Simulation summary

Y6SiSe5 (C2/m, monoclinic) by r2SCAN meta-GGA => electric field gradient Vzz at Si 0.08 ×10²¹ V/m², silicon electric field gradient (EFG) asymmetry parameter 0.06
LaSc2P3 (P-3m1, trigonal) by r2SCAN meta-GGA => electric field gradient Vzz at La -1.86 ×10²¹ V/m², lanthanum electric field gradient (EFG) asymmetry parameter 0.00, modulus of the lanthanum nuclear quadrupole coupling e²Qq/h 9.25 MHz, highest La NQR frequency 1.98 MHz, electric field gradient Vzz at Sc 0.12 ×10²¹ V/m², scandium electric field gradient (EFG) asymmetry parameter 0.00
Tl2USb2S6 (P-1) by r2SCAN+rVV10 => computed electronic band gap 0.87 eV
Sr2BN2F (Pnma, orthorhombic) by r2SCAN meta-GGA => electron effective mass for density of states calculations 0.47 m_0, conduction-band effective DOS at 300 K 8e+18 per cm³, CB1–CB2 separation 0.59 eV, effective hole mass 1.4 m_0, density-of-states mass md* for holes 1.5 m_0, VB effective density of states at 300 K 4.5e+19 per cm³
ScMg2SnC (P4/mmm, tetragonal) by r2SCAN meta-GGA => worst-axis resistivity scaling figure of merit ρ0 × λ 17.9 ×10⁻¹⁶ Ω m²
Sc2CoAs (Amm2) by r2SCAN meta-GGA => maximum spin moment within an atomic sphere 1.38 μ_B
Cr2FeN (Cmcm, orthorhombic) by r2SCAN meta-GGA => worst-axis resistivity scaling figure of merit ρ0 × λ 117 ×10⁻¹⁶ Ω m²
Fe2MnGe (F-43m) by r2SCAN with spin–orbit coupling => net spin magnetization 1.96 T [experiment: Fe2MnGe (alloy, P63/mmc): saturation moment per atom 1.375 μB (saturation magnetization)]
Ba3CeTiS6 (R-3c, rhombohedral) by HSE06 hybrid DFT => computed lowest direct bandgap 2.09 eV
ZrO2 (C2/m) by r2SCAN meta-GGA => shortest Zr–O distance 1.93 Å
Fr4RbP4 (Cm, monoclinic) by r2SCAN+rVV10 shifted to the HSE06 gap => computed optical absorption onset relative to Eg 0.34 eV, photon energy hν at the 10 per micron onset of direct absorption 0.85 eV, direct absorption coefficient at 589 nm 8.0 per μm, theoretical maximum power conversion efficiency of a 0.5 μm thick solar cell from direct absorption 11.1 %
La2ZnBi4 (P-4m2) by r2SCAN+rVV10 => occupied Bi 6s band centre relative to EF -10.76 eV, per-atom electron population of the occupied Bi(6p) states 3.5, occupied Bi 6p band centre relative to EF -2.27 eV